Calculated properties

Task: estimate the rev-vdW-DF2 result for the (100) surface of Li2TlAsS4 (space group I-42m) (16.5 Å film).
Answer: ionization energy 6.00 eV

Q: What does r2SCAN+D3(BJ) give for a two-dimensional crystal of Hf2Se10TiZr2 (space group Cm) (2-layer stack)?
A: The ionization energy is 5.79 eV.

Q: What does HSE06 give for the (110) surface of In4PAs3 (space group Pmn21) (8.3 Å film)?
A: The ionization energy is 5.19 eV.

Task: estimate the r2SCAN+rVV10 result for a sheet of PbBi2S4 (space group R-3m) (2 layers).
Answer: ionization energy 6.36 eV

Q: What does sX-LDA give for the (110) CdTe surface (space group Pnma) (film 7.9 angstroms in thickness)?
A: The ionization energy is 5.71 eV.
Measurements on CdTe (F-43m) find an ionisation energy of 5.8 eV ((110) face).

Task: estimate the HSEsol+SOC result for the (100) surface of PbO2 (space group Pnma) (8.1 Å film).
Answer: ionization energy 7.90 eV

Q: What does TASK give for the (100) surface of Cs2PbBr4 (space group C2/m) (12.5 Å film)?
A: The ionization energy is 5.71 eV.

Task: estimate the LDA result for the (010) Al2AsSb surface (space group Pmc2_1) (film 21.7 angstroms in thickness).
Answer: ionization energy 5.00 eV